NiSbO2 (C2221) by PBEsol (remark: without LO-TO splitting) => top zone-centre optical mode 532 1/cm
Al₂SiS (I4̄2d) by PET-OMat-S (machine-learned potential) (remark: without LO-TO splitting) => top zone-centre optical mode 465 1/cm
Tl₂PdFBr₃ (Amm2), substitutional I on the Br site (I_Br) (site 1 of 2), 1 in 12 by HSE06 => theoretical energy separation between the highest filled and lowest empty states 1.619 eV
Ge₂BiInTe₅ (P3m1), substitutional Sn on the In site (Sn_In), 1 in 4 by r2SCAN+rVV10 => electronic DOS in a window of about ±0.4 eV centered on the Fermi energy 0.241 states/eV per atom
Ni₅Zn₂As (I4/mmm), (100) face, 5.4 Å film by PBEsol => electronic DOS in a window of about ±0.2 eV centered on the Fermi energy 0.942 states/eV per atom
TiPtO₄ (I4₁md), substitutional P on the O site (P_O) (next to 2 Pt and 1 Ti), 1 in 24 by MS0 (remark: doubtful: it includes the strain energy of another functional's geometry) => energy of substitution 3.91 eV
CsCl₂ (C2/m), (010) face, 7.1 Å film by PBEsol => theoretical electronic band gap 1.25 eV
Cr₂Co (I4/mmm), (101) face, 9.4 Å film by HSE12 (remark: doubtful: it includes the strain energy of another functional's geometry) => E_surf 3.75 J/m^2
Sc₂Zn₂O₅ (P3̄m1), (101̄0) face, 11.0 Å film by HSE06 => theoretical smallest valence-to-conduction band gap at the same k-point 3.583 eV
Ru₂PtGa₃ (P4/mmm) by PBEsol => electronic DOS in a window of about ±0.4 eV centered on the Fermi energy 0.500 states/eV per atom
YZnSbO (P4/nmm), (100) face, 8.1 Å film by PBEsol => IP 3.04 eV
Ti2IrRh (Cmcm) by BEEF-vdW => electronic DOS in a window of about ±0.2 eV centered on the Fermi energy 0.555 states/eV per atom
CoSn2 (I4/mcm) by HISS => electronic DOS in a window of about ±0.4 eV centered on the Fermi energy 0.298 states/eV per atom
Ta2SnO6 (C2/m) by r2SCAN => atomic volume 14.5 Å³/atom [observed: Ta2SnO6 (Cc): volume = 12.85 Å³/atom (diffraction)]
Pt₂Al (I4/mmm), neutral O interstitial (Oᵢ), 27-atom cell, Al-rich by HSE06 (remark: doubtful: it includes the strain energy of another functional's geometry) => formation energy 0.65 eV
Ca₂MgAl₃ (R3̄m), substitutional In on the Al site (In_Al), 1 in 24 by HSE06 => energy of substitution -0.23 eV